Simulation summary

We ran DFT (PBEsol) on CoZrN2Cl [F222, #22] ((001)-plane biaxial strain: +2.4%) and found that its V/N is 15.0 Å³ per atom. We ran DFT (PBEsol) on NaBiS2 [C2/m] and found that its ΔE relative to the I41/amd configuration is -21.45 meV atom⁻¹. When β-Ni3Sb is calculated with DFT (PBE), the V/N is 13.1 Å³ per atom. In the lab, Ni3Sb (Pmmn) shows a volume of 13.02 Å³/atom (diffraction). When LiGeH3O3 [Pna2_1, #33] is calculated with r2SCAN+D3(BJ), the electron effective mass is 1.00 m₀. When InGaO3 [Pnma, #62] is calculated with r2SCAN meta-GGA (remark: doubtful: two programs disagree under PBEsol), the orientationally averaged effective hole mass (harmonic average) is 2.550 m₀. We ran DFT (PBEsol) on ordered Mg0.5Zn0.5O [C2/m, #12] (at 7.5 GPa) and found that its V/N is 9.2 Å³ per atom. When Ba2TiSnO6 [P4/mmm] (-2.4% biaxial strain in the (100) plane) is calculated with DFT (PBE), the V/N is 13.4 Å³ per atom. When ilmenite LiNbO3 is calculated with DFT (PBEsol) (remark: doubtful: it includes the strain energy of another functional's geometry), the ΔEf is -2.69 eV/atom. As measured, LiNbO3 (rhombohedral, R3c) has a formation enthalpy of -1342 kJ/mol (powder, 298 K, oxide melt solution calorimetry with thermochemical cycle).